Calculated properties

Q: What does PBEsol+DMFT at 600 K give for CaMn2P2 (space group P-3m1, #164) (double counting: following, kelvin: 600)?
A: The relative spectral weight of the magnetic ions at the poorer edge of that gap is 30 %.

Task: estimate the DFT (PBE) result for Bi2Se3Y4 (space group P-3m1, #164).
Answer: formation energy from the elements -1.36 eV per atom

Task: estimate the DFT (r2SCAN) result for BaCoCuO5Y (space group P4mm, #99).
Answer: maximum magnetic moment on an individual atom 2.57 μ_B, saturation magnetization 0.00 T and E(lowest non-FM order) − E(FM) -179 meV per magnetic atom

Q: What does DFT (r2SCAN) give for Cs2MnTe3O12 (space group R-3m)?
A: The volume per atom is 14.2 Å³/atom.

Task: estimate the DFT (r2SCAN) result for LaMgO6SrTa (space group C2/m, #12).
Answer: crystallographic density Dx 6.91 g cm⁻³, decomposition energy ΔEd (compound minus competing phases) 5 meV/atom and atomization energy per atom 6.64 eV per atom

Task: estimate the DFT (r2SCAN) result for Ba2BrN (space group R-3m, #166).
Answer: electronic part of the relative permittivity at the r²SCAN level 4.98

Task: estimate the r2SCAN+U result for Li3CrV2O6 (space group C2/m).
Answer: B0 132 GPa

Task: estimate the r2SCAN+rVV10 result for Ag2Ba2PdS4 (space group C2/m, #12).
Answer: crystallographic density Dx 4.70 g cm⁻³, decomposition energy ΔEd (compound minus competing phases) 121 meV/atom and atomization energy per atom 4.18 eV per atom

Task: estimate the hybrid DFT (HSE06) result for F4Li2Mg (space group Imma, #74).
Answer: computed direct band gap 9.89 eV

Q: What does r2SCAN+rVV10 give for F6HfTl2 (space group Fm-3m, #225)?
A: The computed band gap is 5.12 eV.

Task: estimate the r2SCAN+U result for SnVF6 (space group R-3).
Answer: crystallographic density Dx 3.91 g cm⁻³ and decomposition energy ΔEd (compound minus competing phases) 142 meV/atom

Task: estimate the r2SCAN+rVV10 result for AsCuNa2 (space group P63/mmc, #194).
Answer: crystallographic density Dx 4.00 g cm⁻³, decomposition energy ΔEd (compound minus competing phases) 97 meV/atom and atomization energy per atom 2.73 eV per atom

Task: estimate the DFT (r2SCAN) result for YCoH3 (space group Cmcm).
Answer: total magnetic moment per atom 0.00 Bohr magnetons per atom

Task: estimate the r2SCAN+rVV10 result for Li2Mn2OSe2 (space group I4/mmm).
Answer: crystallographic density Dx 4.32 g cm⁻³, decomposition energy ΔEd (compound minus competing phases) 66 meV/atom and atomization energy per atom 3.99 eV per atom

Q: What does r2SCAN+U give for FeO4P (space group C2221, #20)?
A: The maximum magnetic moment on an individual atom is 3.86 μ_B, the saturation magnetization is 0.00 T and the E(lowest non-FM order) − E(FM) is -16.4 meV per magnetic atom.
Experimentally, FeO4P (Pnma) has an ordered moment of 4.15 μB (for Fe, at 2 K, by neutron diffraction, on a powder).

Q: What does DFT (r2SCAN) give for Ba2InHO3 (space group Immm)?
A: The total magnetic moment per atom is 0.00 Bohr magnetons per atom.

Task: estimate the DFT (r2SCAN) result for CaCs4F12Ni3 (space group R-3m, #166).
Answer: formation energy from the elements -2.89 eV per atom

Q: What does DFT (r2SCAN) give for AuPS4 (space group P42/mcm, #132)?
A: The crystallographic density Dx is 3.04 g cm⁻³, the decomposition energy ΔEd (compound minus competing phases) is 16 meV/atom and the atomization energy per atom is 3.30 eV per atom.

Q: What does DFT (r2SCAN) give for Cl4Cu2Zn (space group I-42m, #121)?
A: The volume per atom is 21.6 Å³/atom.

Q: What does DFT (r2SCAN) give for ordered Be3As1.5P0.5 (space group P42/nmc, #137)?
A: The total magnetic moment per atom is 0.00 Bohr magnetons per atom.

Task: estimate the r2SCAN+rVV10 result for CsNO3Ti2 (space group P-1, #2).
Answer: formation energy from the elements -2.67 eV per atom

Task: estimate the DFT (r2SCAN) result for Lu(CN2)F (space group Pmmm).
Answer: total magnetic moment per atom 0.00 Bohr magnetons per atom

Task: estimate the r2SCAN+rVV10 result for CdCN2 (space group P-6m2).
Answer: volume per atom 12.8 Å³/atom
Measurements on CdCN2 (R-3m) find a volume of 13.10 Å³/atom (diffraction).

Task: estimate the DFT (r2SCAN) result for CsO6RuW (space group Imma, #74).
Answer: maximum magnetic moment on an individual atom 1.37 μ_B, saturation magnetization 0.00 T and E(lowest non-FM order) − E(FM) -54.5 meV per magnetic atom